First-principles data

When Be substituting for Mg (2-fold site) in MgB7 [C2/m] (1 in 8) is calculated with r2SCAN meta-GGA, the lattice constant a is 10.06 Å, the lattice parameter b is 10.45 Å, the lattice constant c is 5.951 Å, the average bond length at the dopant site (2 nearest neighbors) is 1.928 Å and the ΔV/V (per-atom volumes) is 0.097 %. We ran DFT (PBEsol) on Ta-site Ge (GeTa) in M'-type gadolinium tantalate (1 out of 4) and found that its lattice constant a is 5.084 Å, its lattice parameter b is 5.431 Å, its lattice constant c is 5.347 Å, its average bond length at the dopant site (6 nearest neighbors) is 2.077 Å and its ΔV/V (per-atom volumes) is -1.357 %. We ran r2SCAN meta-GGA on Co2WGe2 [Fmmm, orthorhombic] and found that its lattice constant a is 5.082 Å, its lattice parameter b is 5.084 Å, its lattice constant c is 10.26 Å, its density is 11.20 g/cc, its average distance from each atom to its closest neighbor is 2.367 Å and its Ge–neighbour distance averaged over the 5 closest atoms is 2.285 Å. When Cu substituting for Zn in LiZn2GaO4 [I-42m] (1 in 8) is calculated with r2SCAN meta-GGA, the lattice constant a is 4.483 Å, the lattice constant c is 8.947 Å, the average bond length at the dopant site (4 nearest neighbors) is 1.973 Å and the ΔV/V (per-atom volumes) is -0.265 %. When Cl substituting for N (site 1 of 2) in orthorhombic BeSiN2 [Pna21] (3.12% Cl) is calculated with HSE06 hybrid DFT, the lattice constant a is 5.013 Å, the lattice parameter b is 5.758 Å, the lattice constant c is 4.707 Å, the average bond length at the dopant site (4 nearest neighbors) is 2.203 Å and the ΔV/V (per-atom volumes) is 2.541 %. We ran r2SCAN meta-GGA on ordered Mg2Si0.25Sn0.75 [Pm-3m, cubic] and found that its lattice constant a is 6.656 Å. When Pt-site Au (AuPt) in PtPdGe4 [R-3m, rhombohedral] (1 out of 4) is calculated with r2SCAN meta-GGA, the lattice constant a is 4.274 Å, the lattice constant c is 20.90 Å, the average bond length at the dopant site (8 nearest neighbors) is 2.679 Å and the ΔV/V (per-atom volumes) is 1.401 %. When Co-site Cd (CdCo) in Cr2CoGaO6 [R3, rhombohedral] (1 out of 4) is calculated with r2SCAN meta-GGA (remark: doubtful: the cells may be in different spin or electronic states, so their differences needn't come from the stated change), the lattice constant a is 5.014 Å, the lattice constant c is 13.49 Å and the ΔV/V (per-atom volumes) is 0.679 %. When As-site Te (TeAs) in Rb2NaAs [P63/mmc, hexagonal] (1 out of 8) is calculated with r2SCAN meta-GGA, the lattice constant a is 5.465 Å, the lattice constant c is 11.43 Å, the average bond length at the dopant site (3 nearest neighbors) is 3.355 Å and the ΔV/V (per-atom volumes) is 2.958 %. When ordered Sr0.5Ca0.5IrSi [P4mm, tetragonal] is calculated with r2SCAN meta-GGA, the lattice constant a is 4.096 Å and the lattice constant c is 7.886 Å. We ran r2SCAN meta-GGA on HfTi4C2N3 [C2/m, monoclinic] and found that its lattice constant a is 9.700 Å, its lattice parameter b is 4.333 Å and its lattice constant c is 6.858 Å. We ran r2SCAN meta-GGA on Pd-site Ag (AgPd) in PdCuZn2 [P4/mmm, tetragonal] (1 out of 8) and found that its lattice constant a is 3.863 Å, its lattice constant c is 3.588 Å, its average bond length at the dopant site (12 nearest neighbors) is 2.694 Å and its ΔV/V (per-atom volumes) is 0.771 %. When Fe7Co [I4/mmm, tetragonal] is calculated with r2SCAN meta-GGA, the lattice constant a is 4.027 Å and the lattice constant c is 11.43 Å. We ran r2SCAN+D3(BJ) on Si substituting for Te in skippenite (Bi2Se2Te) [R-3m] (1 in 7) and found that its lattice constant a is 4.217 Å, its lattice constant c is 29.43 Å, its average bond length at the dopant site (6 nearest neighbors) is 3.018 Å and its ΔV/V (per-atom volumes) is -2.622 %. When Ni-site Rh (RhNi) in Hf2ZrNi4Sb4 [I-42m, tetragonal] (1 out of 16) is calculated with r2SCAN meta-GGA, the lattice constant a is 6.066 Å, the lattice constant c is 11.99 Å, the average bond length at the dopant site (7 nearest neighbors) is 2.662 Å and the ΔV/V (per-atom volumes) is 0.828 %. When MnIr3 [Pm-3m, cubic] is calculated with DFT (PBEsol), the lattice constant a is 3.773 Å. When Sn3PbF12 [P4/mmm, tetragonal] is calculated with HSE06 hybrid DFT (remark: doubtful: the cell's symmetry or starting geometry may have kept it from a lower structure), the lattice constant a is 6.337 Å, the lattice constant c is 8.700 Å, the Sn–neighbour distance averaged over the 6 closest atoms is 2.146 Å and the Pb–neighbour distance averaged over the 6 closest atoms is 2.436 Å. When Ni-site Pt (PtNi) in CdI2-type nickel dioxide (1 out of 9) is calculated with r2SCAN+D3(BJ), the lattice constant a is 2.815 Å, the average bond length at the dopant site (6 nearest neighbors) is 1.980 Å and the ΔV/V (per-atom volumes) is 2.654 %. We ran r2SCAN meta-GGA on Sc2ZrGaN [P4/mmm] and found that its lattice constant a is 4.354 Å and its lattice constant c is 4.447 Å. When O-site N (NO) (4-fold site) in lithium superoxide [P21/c, monoclinic] (1 out of 32) is calculated with r2SCAN meta-GGA, the lattice constant a is 4.638 Å, the lattice parameter b is 4.806 Å, the lattice constant c is 6.293 Å, the mean distance between the dopant and the closest atom is 1.202 Å and the ΔV/V (per-atom volumes) is 3.254 %. When Gd-site Rh (RhGd) in gadolinium scandate [Pnma, orthorhombic] (1 out of 8) is calculated with DFT (PBEsol), the lattice constant a is 5.694 Å, the lattice parameter b is 7.892 Å, the lattice constant c is 5.414 Å and the ΔV/V (per-atom volumes) is -1.081 %. When Te-site As (AsTe) (site 2 of 5) in ordered Cd0.6Hg0.4Te [Cm, monoclinic] (1 out of 15) is calculated with r2SCAN meta-GGA, the lattice constant a is 15.31 Å, the lattice parameter b is 4.623 Å, the lattice constant c is 11.29 Å, the average bond length at the dopant site (4 nearest neighbors) is 2.587 Å and the ΔV/V (per-atom volumes) is -1.762 %. We ran r2SCAN meta-GGA on Ca3Pd2Au [Cmmm, orthorhombic] and found that its lattice constant a is 4.994 Å, its lattice parameter b is 14.95 Å, its lattice constant c is 3.571 Å, its density is 6.604 g/cc, its average distance from each atom to its closest neighbor is 3.039 Å and its minimum interatomic distance is 3.023 Å. When Al-site Cd (CdAl) in GaAlS2Se [Cm, monoclinic] (1 out of 6) is calculated with r2SCAN meta-GGA, the lattice constant a is 12.54 Å, the lattice parameter b is 3.751 Å, the lattice constant c is 5.528 Å, the average bond length at the dopant site (4 nearest neighbors) is 2.550 Å and the ΔV/V (per-atom volumes) is 1.774 %. When Ni-site Ag (AgNi) in Ti3NiGe2Si2 [Pm, monoclinic] (1 out of 4) is calculated with r2SCAN meta-GGA, the lattice constant a is 4.935 Å, the lattice parameter b is 3.662 Å, the lattice constant c is 6.795 Å, the average bond length at the dopant site (6 nearest neighbors) is 2.651 Å and the ΔV/V (per-atom volumes) is 1.422 %. When Sn substituting for Ga (site 4 of 6) in Ga6Te3SeS2 [Cm] (1 in 18) is calculated with r2SCAN+D3(BJ), the lattice constant a is 17.94 Å, the lattice parameter b is 3.878 Å, the lattice constant c is 10.03 Å, the average bond length at the dopant site (4 nearest neighbors) is 2.804 Å and the ΔV/V (per-atom volumes) is 0.972 %. We ran HSE06 hybrid DFT on Ba3ZnN2O [P4/mmm, tetragonal] and found that its lattice constant a is 4.100 Å and its lattice constant c is 9.185 Å. When TaW4N5 [Cm, monoclinic] is calculated with r2SCAN meta-GGA, the lattice constant a is 4.971 Å, the lattice parameter b is 14.36 Å and the lattice constant c is 2.885 Å. When Si-site B (BSi) (next to 3 Ge and 1 Si) in Sn3Ge5Si4 [Pm, monoclinic] (x_B = 6.25%) is calculated with r2SCAN meta-GGA, the lattice constant a is 7.060 Å, the lattice parameter b is 4.069 Å, the lattice constant c is 10.10 Å, the average bond length at the dopant site (4 nearest neighbors) is 2.176 Å and the ΔV/V (per-atom volumes) is -1.739 %. We ran r2SCAN meta-GGA on Zr2PbC [P63/mmc, hexagonal] and found that its lattice constant a is 3.408 Å and its lattice constant c is 14.85 Å. In the lab, Zr2PbC (P63/mmc) shows a = 3.384 Å (powder). We ran HSE06 hybrid DFT on O-site N (NO) (2-fold site) in clinopyroxene NaInGe2O6 (1 out of 24) and found that its lattice constant a is 10.27 Å, its lattice parameter b is 9.204 Å, its lattice constant c is 5.626 Å, its average bond length at the dopant site (2 nearest neighbors) is 1.850 Å and its ΔV/V (per-atom volumes) is -0.071 %. When InNbO4 [P2/c] is calculated with DFT (PBEsol), the lattice constant a is 4.851 Å, the lattice parameter b is 5.797 Å, the lattice constant c is 5.145 Å, the density is 6.238 g/cc, the average distance from each atom to its closest neighbor is 1.954 Å and the interaxial angle β in the conventional cell is 91.01 deg. As measured, InNbO4 (P2/c) has a = 4.843, b = 5.771, c = 5.149 Å (powder X-ray diffraction at ambient conditions, on the paper's own axes).